DFT results

formula & symmetry & system & theory & remark & result & lab value \\
\hline
Ag$_{2}$HgZrSTe$_{3}$ & #8 & - & PET-OMAD-S (machine-learned potential) & - & lowest zone-centre optic mode frequency (negative when imaginary) 18.27 1/cm & - \\
LN-type zinc metatitanate & - & (0001) in-plane biaxial strain of +3% & rigid-ion Morse (force field) & - & cell volume per atom 11 Å³/atom & - \\
AcZn$_{2}$PN$_{4}$ & #121 & (100) in-plane biaxial strain of +0.75% & DFT-r2SCAN & without LO-TO splitting & highest Γ-point phonon frequency 849 1/cm & - \\
PtPdCu$_{6}$ & #123 & - & DFT-r2SCAN & - & ρ(300 K) 3 μΩ·cm & - \\
Ba$_{2}$SrHf$_{3}$O$_{9}$ & #164 & - & DFT-HSE06 & - & theoretical smallest valence-to-conduction band gap at the same k-point 5.446 eV & - \\
LuIr & #194 & +2.4% uniaxial deformation along [0001], cell otherwise fixed & DFT-PBEsol & - & theoretical bandgap energy 0.0 eV & - \\
MoSTe & #160 & (0001) in-plane biaxial strain of +2% & rev-vdW-DF2 & - & cell volume per atom 22 Å³/atom & - \\
IrPt$_{2}$Al$_{2}$ & #164 & external pressure of 10 GPa & DFT-HSE06 & - & density of states within about 0.2 eV of the Fermi energy 0.194 states/eV per atom & - \\
CaScZn$_{4}$ & #47 & (001) in-plane biaxial strain of +2% & DFT-r2SCAN & - & lowest zone-centre optic mode frequency (negative when imaginary) 86.24 1/cm & - \\
MgCdZn$_{4}$O$_{6}$ & #156 & - & DFT (LDA) & - & theoretical smallest valence-to-conduction band gap at the same k-point 0.299 eV & - \\
MnAg$_{2}$ & #129 & - & optB88-vdW & not the ground state & cell volume per atom 16 Å³/atom & - \\
Rb2NaRhF6 & Fm-3m & - & DFT-HSE06 & - & cell parameter a 8.547 Å; density 4.370 g/cm3; ⟨d$_{NN}$⟩ 2.222 Å & a = 8.492 Å (diffraction), density = 4.42 g/cm³ (elpasolite, powder) \\
BaRhGe$_{3}$ & #42 & - & BEEF-vdW & - & cell volume per atom 22 Å³/atom & - \\
In$_{4}$SSe$_{3}$Te$_{2}$ & #160 & constrained to the Sb$_{4}$SSe$_{3}$Te$_{2}$ lattice & HSE06+D3(BJ) & - & density of states within about 0.2 eV of the Fermi energy 0.093 states/eV per atom & - \\
Cd$_{3}$Zn$_{4}$O$_{7}$ & #160 & - & DFT-r2SCAN & - & ΔH$_{f}$ -1.4 eV per atom & - \\
HfSi (hafnium monosilicide) & #63 & constrained to the TiSi lattice & r2SCAN+SOC & - & density of states within about 0.2 eV of the Fermi energy 0.208 states/eV per atom; Fermi velocity averaged over the Fermi surface 5.909 10⁵ m/s & - \\